r²SCAN gives CsAgO (P-6m2) a crystal density of 5.25 g/cm^3 and an E_coh per atom of 2.82 eV/atom. In experiments on CsAgO (KAgO type, I-4), the density is 5.26 g/cm³ (X-ray density).
r²SCANh predicts that tetragonal BiOI (P4/nmm, #129) has a theoretical minimum vertical gap between the valence and conduction bands of 2.74 eV, a crystal density of 7.63 g/cm^3 and a formation energy with respect to competing phases of -21 meV atom⁻¹. Measurements on it find a smallest direct gap of 1.94 eV (298 K, optical absorption) and a density of 7.922 g/cm³.
HSEsol gives Li5InTe4 (I-42m) a magnetization M of 0.00 Bohr magnetons per atom.
r²SCAN predicts that MgAl2SiN4 (Pc, #7) has a magnetization M of 0.00 Bohr magnetons per atom.
r²SCAN predicts that EuRe4B4 (P42212, #94) has a highest magnetic moment on any atom of 6.56 μ_B, a μ0M of 0.66 T, an abs((N_↑ − N_↓)/(N_↑ + N_↓)) at EF of 31 % and an energy by which FM order is favored over the best competing order of 3 meV per magnetic atom.
r²SCAN predicts that alpha-C2SH (Ca2SiO3(OH)2) has a formation energy per atom of -2.65 eV/atom.
r²SCAN gives GdPt5 (P6/mmm) a shear modulus G of 79.6 GPa and an E-modulus of 211 GPa.
r²SCAN predicts that YTiCoSn (F-43m) has an average volume per atom of 19.5 Å^3/atom.
PBEsol gives phase II of Ag3Co(CN)6 an average volume per atom of 16.3 Å^3/atom.
r²SCAN predicts that YGe2 (I41/amd, #141) has a shear modulus G of 22 GPa and an E-modulus of 61 GPa.
r²SCAN gives Lu4P2S3 (Cm, #8) a formation energy per atom of -2.06 eV/atom.
r²SCAN gives Li4SmHgTl4 (P4/m, #83) (remark: 4f moments left out) a magnetization M of 0.00 Bohr magnetons per atom.
HSE06 gives CsTl2GaF6 (P-1, #2) a theoretical minimum vertical gap between the valence and conduction bands of 5.47 eV, a crystal density of 6.20 g/cm^3 and a formation energy with respect to competing phases of 6 meV atom⁻¹.
r²SCAN+rVV10 gives Lu2ZnP2S (R3m, #160) an average volume per atom of 20.5 Å^3/atom.
r²SCAN gives NiBe7C2 (I4/mmm) (no spin) an average volume per atom of 7.5 Å^3/atom.
HSE06 gives CsSbF6 (Fm-3m, #225) an average volume per atom of 29.6 Å^3/atom. Experimentally, CsSbF6 (R-3) has a volume of 18.62 Å³/atom (diffraction).
r²SCAN predicts that ZrSeS (P3m1, #156) has a formation energy per atom of -1.69 eV/atom.
r²SCAN gives Na2AgF4 (P21/c, #14) a crystal density of 4.03 g/cm^3, a formation energy with respect to competing phases of -12 meV atom⁻¹ and an E_coh per atom of 3.49 eV/atom.
PBE gives Zn3NiO4 (Pm-3m, #221) an average volume per atom of 9.9 Å^3/atom.
r²SCAN gives WCoSi (Pnma, #62) a magnetization M of 0.00 Bohr magnetons per atom.
PBE gives TlCu3S2 (P-3m1, #164) (NSP calculation) a crystal density of 5.18 g/cm^3 and an E_coh per atom of 3.36 eV/atom.
r²SCAN gives Li3MnIrO5 (C2/m, #12) a crystal density of 6.50 g/cm^3, a formation energy with respect to competing phases of 84 meV atom⁻¹ and an E_coh per atom of 4.74 eV/atom.
r²SCAN predicts that LaCeIr4 (F-43m) has a crystal density of 15.47 g/cm^3, a formation energy with respect to competing phases of 12 meV atom⁻¹, an E_coh per atom of 6.86 eV/atom and a density of states at the Fermi level of 1.11 per eV per atom.
r²SCAN+rVV10 predicts that γ-Bi2MoO6 has an average volume per atom of 13.5 Å^3/atom. Experimentally, it has a volume of 13.59 Å³/atom (diffraction).